Simulation summary

Task: estimate the DFT-HSE06 result for BaMgCu2V2O8 (P-3).
Answer: computed minimum direct energy gap 3.484 eV

Task: estimate the PBEsol+DMFT result for L12 Pd3Sn (#221).
Answer: maximum long-time d-shell magnetic moment in the paramagnetic phase 0.000 Bohr magnetons, max. d-shell μ_inst 0.673 Bohr magnetons and mass enhancement m*/m 1.027

Task: estimate the MS2 result for CaCdSe2 (#166) (on the lattice of CaMgSe2).
Answer: computed energy gap 2.26 eV

Task: estimate the DFT-r2SCAN result for AgZn2AlSe4 (I-42m).
Answer: relative permittivity ε_r (electronic contribution, averaged over directions) 6.344 and zero-frequency electronic refractive index (directional average) 2.519

Task: estimate the PET-OMAD-S (machine-learned potential) result for BeZn3S4 (#121).
Answer: C44 53.59 GPa, Poisson's ratio (Hill) 0.286, polycrystalline longitudinal sound velocity 5.846 km/s, polycrystalline transverse sound velocity 3.201 km/s and θ_D from the mean sound velocity 407.0 K

In experiments on unstrained AgGaO2 (3-layer polytype, R-3m), the band gap is 2.5 eV (powder, diffuse reflectance).
Task: estimate the DFT-HSE06 result for AgGaO2 (I-42d) (-2.4% uniaxial strain along [110]).
Answer: computed energy gap 1.60 eV

Experiment gives unstrained AgCNS (C2/c) a highest zone-centre phonon of 2150 cm⁻¹ (powder, Raman).
Task: estimate the DFT-r2SCAN result for AgCNS (#15) (+3% shear strain between [010] and [100]) (remark: doubtful: it relaxed to a cell whose proportions differ from the given one's by over 8%; without LO-TO splitting).
Answer: maximum zone-center phonon frequency (no LO-TO splitting) 2185 1/cm

Task: estimate the DFT-r2SCAN result for MnFeCo2Ni6 (Pm).
Answer: N(E) within ~0.4 eV of E_F 0.968 states/eV per atom, electron spin polarization in an energy window around E_F -66.99 %, maximum zone-centre phonon frequency ω_max of the modelled cell 348.5 1/cm, highest spin magnetic moment among all atomic sites 3.403 Bohr magnetons and ΔE_mix vs. R3m FeCoNi3 and R3m MnCoNi3 2.918 meV per atom

Q: What does HISS give for TiNiPd2 (#123)?
A: The N(E) within ~0.4 eV of E_F is 0.452 states/eV per atom and the ΔE_mix vs. Pm-3m TiNi3 and Pm-3m TiPd3 is 43.31 meV per atom.

Q: What does DFT-HSE06 give for GaAlAsSb (#156)?
A: The computed minimum direct energy gap is 0.369 eV and the hole eff. mass (directional harmonic avg.) is 0.173 m_e.

Task: estimate the DFT-PBEsol result for Rb2Pt3Te4 (#69).
Answer: formation enthalpy -0.56 eV per atom

Task: estimate the DFT-HSE06 result for dimagnesium tricarbide (#58) (-1.2% biaxial strain in the (001) plane).
Answer: cell volume per atom 12.3 Å3/atom

Q: What does BEEF-vdW give for As3PSe6 (#6)?
A: The wavenumber of the lowest-lying optical phonon at the Brillouin zone centre (negative if imaginary) is 41.16 1/cm.

Q: What does DFT-r2SCAN give for MnIr8 (#139)?
A: The N(E) within ~0.2 eV of E_F is 0.760 states/eV per atom, the electron spin polarization in an energy window around E_F is 4.02 % and the highest spin magnetic moment among all atomic sites is 3.377 Bohr magnetons.

Q: What does GW (G0W0@r2SCAN) give for RbSnS2F (#11)?
A: The computed minimum direct energy gap is 3.741 eV.

Q: What does TM give for Al3Co2 (#164)?
A: The formation enthalpy is -0.38 eV per atom.